Simulation summary

Q: What does PBE give for AlB3N3P [No. 44] (under 3 GPa pressure)?
A: The theoretical band gap is 1.0 eV.

Q: What does r2SCAN give for CoFeMnSn [No. 216] (using the MnFeCoGa cell parameters)?
A: The density of states within about 0.2 eV of the Fermi level is 0.617 states/eV per atom, the mean Fermi velocity is 2.031 10⁵ m/s, the spin polarisation near the Fermi level is 68.42 % and the largest spin moment on one atom is 2.907 μB.

Task: estimate the Stillinger-Weber (force field) result for CdHgTe2 [P-4m2] (-1% biaxial strain in the (100) plane) (remark: without LO-TO splitting).
Answer: top optical phonon 196 cm-1

Task: estimate the MACE-MPA-0 (machine-learned potential) result for Sc2Bi2AsCl [P3m1] (remark: doubtful: it includes the strain energy of another functional's geometry).
Answer: energy of formation -0.6 eV/atom

Task: estimate the PBE+U result for Ca2NiOsO6 [P21/c].
Answer: largest spin moment on one atom 1.750 μB

Q: What does revTPSS give for Pb4SeSnTe4 [No. 160] (remark: doubtful)?
A: The mean electron mass is 0.13 m_e.

Q: What does r2SCAN give for HfZr3O8 [C2/m]?
A: The density is 6.291 g/cm³, the mean distance to the nearest neighbour is 2.090 Å, the lattice constant a is 9.710 Å, the lattice constant b is 6.493 Å, the lattice constant c is 4.858 Å and the β of the conventional cell is 90.07 °.

Q: What does PBE give for Bi2ClO4Y [No. 123] (uniaxially strained by +1.5% along [001])?
A: The mean transverse strain is -0.143 %.

Task: estimate the LDA result for NbO6Pb2Tl [No. 38].
Answer: volume 15 Å³/atom

Task: estimate the r2SCAN result for CdSe6SiW6 [No. 174].
Answer: density of states within about 0.4 eV of the Fermi level 0.313 states/eV per atom

Task: estimate the PET-MAD-S 1.6 (machine-learned potential) result for magnesite (CMgO3) (+3% (0001) biaxial strain, out-of-plane dimension fixed).
Answer: lowest optical phonon at the zone centre (negative if imaginary) 190.9 cm⁻¹

Task: estimate the r2SCAN result for C5Sn3 [No. 215].
Answer: volume 13 Å³/atom

Task: estimate the PBE result for LiH2OCl [Cmcm] (+0.75% biaxial strain in the (100) plane).
Answer: longest distance from Li to its first shell of neighbours 2.075 Å and strain normal to the (100) plane -0.463 %

Q: What does r2SCAN+rVV10 give for MoO6W [No. 123] (under 5 GPa pressure)?
A: The theoretical smallest direct gap is 0.534 eV.

Task: estimate the GFN1-xTB (tight binding) result for O2Ti(B) [No. 12] (uniaxially strained by -1% along [010]).
Answer: volume 11 Å³/atom
Measurements on unstrained TiO2 (P42/mnm) find a volume of 10.41 Å³/atom (diffraction).

Task: estimate the Stillinger-Weber (force field) result for Cd3S3Se2Zn2 [No. 8] (uniaxially strained by +2.25% along [001]).
Answer: volume 24 Å³/atom